Task: estimate the HSE06 result for Ba2ScFeO6 (space group P4/mmm) (two-up, one-down spin sequence).
Answer: calculated band gap 0.00 eV

Task: estimate the MS-B86bl result for RuCo2Ni2Si10 (space group R3m) (pressure: 12 GPa).
Answer: volume 12.4 Å³/atom

Q: What does PBEsol give for HgInSbSe (space group R3m)?
A: The lowest optical phonon at the zone centre (negative if imaginary) is 24.63 cm⁻¹.

Q: What does LDA give for U4ReOsAl6 (space group P-3m1)?
A: The net moment is 0.56 μB/atom.

Task: estimate the HSE06 result for MnAl (space group Pm-3m) (+1.5% strain along the [111] axis, no transverse cell relaxation).
Answer: density of states within about 0.2 eV of the Fermi level 0.316 states/eV per atom, spin polarisation near the Fermi level -35.19 % and largest spin moment on one atom 3.475 μB
As measured, unstrained MnAl (τ, P4/mmm) has an ordered moment of 1.94 μB (for Mn).

Q: What does r2SCAN give for Ag7Cu (space group P4/mmm) (+2% biaxial strain parallel to (110))?
A: The lattice constant a is 2.902 Å, the lattice constant c is 15.94 Å, the density is 10.14 g/cm³, the mean distance to the nearest neighbour is 2.797 Å, the shortest distance from Cu to its first shell of neighbours is 2.656 Å and the longest distance from Cu to its first shell of neighbours is 2.902 Å.

Q: What does AM05 give for CaHfPb2O6 (space group F-43m)?
A: The energy of formation is -1.93 eV/atom.

Task: estimate the mBEEF result for Ag2MnSiSe4 (space group I-4).
Answer: mean electron mass 0.23 m_e

Q: What does PBEsol give for HgMg2S2Se (space group P3m1) (remark: without LO-TO splitting)?
A: The top optical phonon is 332 cm-1.

Task: estimate the OFR2 result for YCo3Ni2 (space group P6/mmm) (↑↑ spin arrangement).
Answer: volume 13.1 Å³/atom

Q: What does PBEsol give for Cs2PoI6 (space group Fm-3m) ((110)-plane biaxial strain: +4.5%, cell clamped out of plane)?
A: The mean electronic relative permittivity is 4.737 and the long-wavelength refractive index (mean over directions) is 2.176.

Q: What does SevenNet-0+D3(BJ) (machine-learned potential) give for Ti3Br2Cl4 (space group P3m1) (remark: without LO-TO splitting)?
A: The top optical phonon is 339 cm-1.

Task: estimate the MACE-MPA-0 (machine-learned potential) result for BaGdFe4O7 (space group I-4).
Answer: volume 14.7 Å³/atom

Task: estimate the r2SCAN result for HfMoZr4N6 (space group Pm) (-1.2% axial strain in the [001] direction).
Answer: longest distance from Zr to its first shell of neighbours 2.366 Å and mean transverse strain 0.352 %

Task: estimate the rVV10 result for C12H12S4 (space group P2_1/c) (pressure: 6 GPa) (remark: doubtful: the cell isn't fully relaxed).
Answer: lowest optical phonon at the zone centre (negative if imaginary) 33.36 cm⁻¹

Q: What does SevenNet-l3i5 (machine-learned potential) give for anatase-type ZrO2 (space group I4_1/amd)?
A: The volume is 14.9 Å³/atom.
Experimentally, ZrO2 (P21/c) has a volume of 11.73 Å³/atom (298 K, diffraction).